Calculated properties

crystal, space group, case, method, remark, result, experiment
Sc₂BiSe, P6₃/mmc, -, r²SCAN, -, volumetric mass density 6.65 g/cm³; energy relative to the most stable decomposition products 28 meV atom⁻¹; cohesive energy 4.53 eV per atom; density of states at the Fermi level 0.64 per eV per atom, -
LiHf₃N₄, I4/mmm, -, r2SCAN+rVV10, -, magnetic moment per atom 0.00 μ_B/atom, -
Ba₈Ca₇HgMo₈F₅₆, P1, -, r2SCAN+U, the magnetic order is undecided, magnetic moment per atom 0.30 μ_B/atom, -
AgCdInS₃, I-42d, (110) surface plane, r2SCAN+rVV10, -, surface energy γ 0.57 J/m^2, -
olivine-type magnesium thioaluminate, -, -, r²SCAN, -, hydrogenic donor ionization energy E_D 123.1 meV; effective donor Bohr radius a_D 6.0 Å; static dielectric constant for point-charge screening 9.8, -
CaAcZn₂, Fm-3m, -, r²SCAN, -, magnetic moment per atom 0.00 μ_B/atom, -
V3Si2O8, Cmce, -, HSE, -, atomic volume 10.1 Å³ per atom, -
Magnéli phase V5O9, P-1, (10-1) surface, r²SCAN, -, surface energy γ 1.11 J/m^2, -
Ni₄Ga₃Ge, R3, -, GGA-PBEsol, -, ΔE_f -0.43 eV per atom, -
chromium diselenide, P-3m1, -, optB88-vdW, -, barrier height for layer gliding 5.64 meV Å⁻²; interlayer sliding barrier (at the harder gap if there are two) 5.64 meV Å⁻², -
Zr₂Be₁₇, R-3m, (10-14) surface plane, r2SCAN+rVV10, -, surface energy γ 3.01 J/m^2, -
CuGeAsSe, Pmn2₁, -, r²SCAN, -, volumetric mass density 5.54 g/cm³; energy relative to the most stable decomposition products 12 meV atom⁻¹; cohesive energy 3.47 eV per atom; density of states at the Fermi level 0.08 per eV per atom, -
cinnabar (mercury sulfide), -, hydrogen in an interstitial position (Hᵢ), the study of a defect in DD-RSH-CAM (with r2SCAN+rVV10's lattice and size correction), -, "DD-RSH-CAM donor ionization energy 0.13 eV; DD-RSH-CAM acceptor ionisation energy of the defect, measured from the valence band edge 2.23 eV; min(E_T − E_V, E_C − E_T) for the deepest defect level in DD-RSH-CAM 0.13 eV; DD-RSH-CAM defect formation energy of the +1 hydrogen interstitial at the valence band edge (relative to gaseous H₂) -0.31 eV", -
ZrGa15Bi8P8, C2, -, r2SCAN+rVV10, the magnetic order is undecided, magnetic moment per atom 0.03 μ_B/atom, -
NaInTe2, Ibam, -, r2SCANh, -, atomic volume 32.1 Å³ per atom, NaInTe2 (I4/mcm): volume = 31.53 Å³/atom (diffraction)
RbSbSe2, P-1, -, r2SCAN+rVV10, -, volumetric mass density 4.67 g/cm³; energy relative to the most stable decomposition products -22 meV atom⁻¹; cohesive energy 3.08 eV per atom, -
Nd₅Ir₂O₁₂, C2/m, -, r²SCAN, -, ΔE_f -2.76 eV per atom, -
TbDy₂Pd, Pnma, (110) surface plane, r²SCAN, -, surface energy γ 1.14 J/m^2, -
CuPt-ordered GaAlAs2, R3m, -, HSE, -, calculated VBM–CBM gap 1.77 eV, -
Ag7Al3, Pmmn, (010) surface, r²SCAN, -, electron work function 4.64 eV, -
chalcopyrite magnesium silicon arsenide, -, carriers: electrons, "HSE06 with spin-orbit coupling where it matters, at 300 K", -, electron density-of-states effective mass (HSE06) 0.34 mₑ, -
Ti6ZnSb, Pm-3, -, r²SCAN, the magnetic order is undecided, magnetic moment per atom 0.15 μ_B/atom, -
cubic zirconium tungstate, P2₁3, -, r²SCAN, -, separation between the STH level and the top of the valence band 2.64 eV; self-trapping energy for holes 1.039 eV, -
A15 Nb₃Ir, -, (221) surface plane, r²SCAN, -, electron work function 3.83 eV, -